GGA-PBEsol run on TiCo6Ge3Si3 in P6mm finished: density = 7.530 g/cm³, mean distance to the nearest neighbour = 2.357 Å, lattice constant a = 4.881 Å, lattice constant c = 7.519 Å, mean distance from the Ti site to its 20 nearest neighbours = 2.965 Å
WC run on rhombohedral BiAlO3, started as P1 (remark: doubtful: it includes the strain energy of another functional's geometry) finished: energy relative to the Pm-3m structure = -44.85 meV/atom
r²SCAN run on Ba2TiPbO6 in #123 finished: hole mass (harmonic mean over directions) = 1.327 m_e
GGA-PBEsol run on cubic double perovskite Sr2AlTaO6 finished: volume = 11.7 Å³ per atom
GGA-PBEsol run on Ba2TiSnO6 in #123 finished: lattice constant a = 4.067 Å, lattice constant c = 8.098 Å, density = 6.659 g/cm³, mean distance to the nearest neighbour = 2.166 Å
GGA-PBE run on BiMnO3 in #160 finished: density of states within about 0.2 eV of the Fermi level = 0.133 states/eV per atom, spin polarisation near the Fermi level = 99.99 %, largest spin moment on one atom = 3.681 μB; vs experimental value: BiMnO3 (monoclinic perovskite, C2): ordered moment 3.2 μB (for Mn, 20 K, neutron powder diffraction)
r²SCAN+rVV10 run on MoVS2Te2 in #156 finished: density of states within about 0.2 eV of the Fermi level = 0.154 states/eV per atom, spin polarisation near the Fermi level = -42.17 %, largest spin moment on one atom = 0.949 μB
GGA-PBE run on GaAl4BN6 in P3m1 finished: electron effective mass = 0.34 electron masses
GGA-PBE run on elpasolite Cs2LiYCl6 finished: volume = 29.9 Å³ per atom; vs experimental value: volume 28.82 Å³/atom (diffraction)
HSE06@PBE run on InGaSSe, sheet, +0.5% biaxial strain in its plane finished: theoretical band gap = 2.16 eV
GGA-PBE run on MnB2 in #191, -3.6% biaxial strain in the (11-20) plane (remark: not the ground state) finished: magnetic moment = 0.56 μB per atom; vs experimental value: unstrained MnB2 (AlB2 type, P6/mmm): saturation moment per atom 0.0833 μB (bulk magnetic measurements)
GGA-PBEsol run on BaSrF4 in P4/nmm, +1% biaxial strain in the (001) plane, other dimensions held finished: static dielectric constant = 8.4
PBE+D3(BJ) run on In4As3P in P-43m finished: formation energy = -0.18 eV per atom
GGA-PBE run on MgSnSiO5 in #38, +1.6% uniaxial strain along [001] finished: energy relative to the unstrained cell = 1.720 meV/atom, uniaxial stress, positive in tension = 2.971 GPa
HSE06 run on HfZr2VN4 in #25, on the lattice of HfZr2TiN4 finished: magnetic moment = 0.27 μB per atom
r²SCAN+D4 run on AgAuBr2 in #156 (remark: doubtful: it includes the strain energy of another functional's geometry) finished: formation energy = -0.26 eV per atom
r²SCAN run on CdF2, 2D slab, +1.6% uniaxial strain along a shortest lattice vector finished: ionization energy = 9.10 eV
GGA-PBE run on In2GaAlO6 in R3 finished: volume = 11.0 Å³ per atom
vdW-DF-C09 run on CsCl-type RuSi in #221, +3% biaxial strain in the (110) plane finished: energy relative to the unstrained cell = 26.89 meV/atom, mean in-plane stress, positive in tension = 11.03 GPa
GGA-PBEsol run on Au4InBi in R3, -1.5% uniaxial strain along [0001] finished: volume = 20.1 Å³ per atom
PBE+U run on V4Co2O9F3 in #5 finished: volume = 11.1 Å³ per atom
MACE-MPA-0 (machine-learned potential) run on TiC in #225, on the lattice of TiN finished: longitudinal speed of sound in a polycrystal = 11.41 km/s, transverse speed of sound in a polycrystal = 6.773 km/s, elastic Debye temperature = 1053 K; vs experimental value: unstrained TiC (Fm-3m): longitudinal speed of sound 10.12 km/s (ceramic, ultrasonic pulse-echo), transverse speed of sound 6.1 km/s (ceramic, 96% dense, pulse-echo ultrasonic), Debye temperature 923 K
PET-OMat-S (machine-learned potential) run on AgZn in P4/mmm (remark: doubtful: it relaxed to a cell whose proportions differ from the given one's by over 8%) finished: volume = 16.1 Å³ per atom; vs experimental value: AgZn (Pm-3m): volume 15.72 Å³/atom (diffraction)
MACE-MPA-0 (machine-learned potential) run on Cd2SnGeO6 in #146 finished: volume = 12.7 Å³ per atom